Simulation summary

| Compound | Space group | experimental value | Theory | Result |
|---|---|---|---|---|
| Ti2Sb | I4/mmm | - | DFT (r2SCAN) | max. atomic-sphere spin moment ms 0.34 Bohr magnetons |
| γII-Li2MnSiO4 | - | - | r2SCAN+U | max. atomic-sphere spin moment ms 4.08 Bohr magnetons; energy of the lowest competing magnetic order relative to the lowest altermagnetic order -3.3 meV per magnetic atom |
| Co2PoO3Cl2 | P2_1/m | - | r2SCAN+U+rVV10 | max. atomic-sphere spin moment ms 2.56 Bohr magnetons; energy of the lowest competing magnetic order relative to the lowest altermagnetic order -9.4 meV per magnetic atom |
| Mn2CrSbO6 | P21/c | ordered moment 4.8 μB (for Mn, 2 K, neutron powder diffraction) | r2SCAN+U | max. atomic-sphere spin moment ms 4.21 Bohr magnetons; energy of the lowest competing magnetic order relative to the lowest altermagnetic order -2.6 meV per magnetic atom |
| Mn2Au3Al | Cmmm | - | DFT (r2SCAN) | max. atomic-sphere spin moment ms 4.22 Bohr magnetons |
| Cu2O(AsO4) | Pnnm | - | DFT (r2SCAN) | max. atomic-sphere spin moment ms 0.70 Bohr magnetons; mean spin splitting ⟨ΔEs⟩ of the filled bands (topmost 1 eV) 0.016 eV; mean spin-splitting energy over the first 1 eV of the unoccupied bands 0.011 eV; highest degree of spin polarisation of an electric current 12 %; energy of the lowest competing magnetic order relative to the lowest altermagnetic order 3.4 meV per magnetic atom |
| CmOCl | P4/nmm | - | DFT (r2SCAN) | max. atomic-sphere spin moment ms 6.37 Bohr magnetons |
| Ba2MnInS5 | Cmc2_1 | - | r2SCAN+rVV10 | max. atomic-sphere spin moment ms 3.46 Bohr magnetons; energy of the lowest competing magnetic order relative to the lowest altermagnetic order -75 meV per magnetic atom |
| FeTaO4 | C2/m | FeTaO4 (P42/mnm): ordered moment 2.96 μB (for Fe, 77 K) | r2SCAN+U | max. atomic-sphere spin moment ms 3.92 Bohr magnetons |
| C8H9F8N4NiP | C2/c | - | r2SCAN+rVV10 | max. atomic-sphere spin moment ms 1.66 Bohr magnetons; energy of the lowest competing magnetic order relative to the lowest altermagnetic order -3.0 meV per magnetic atom |
| stannite Cu2MnGeTe4 | - | - | r2SCAN+rVV10 | max. atomic-sphere spin moment ms 4.32 Bohr magnetons |
| K2OsBr4Cl2 | C2/m | - | r2SCAN+rVV10 | max. atomic-sphere spin moment ms 1.17 Bohr magnetons |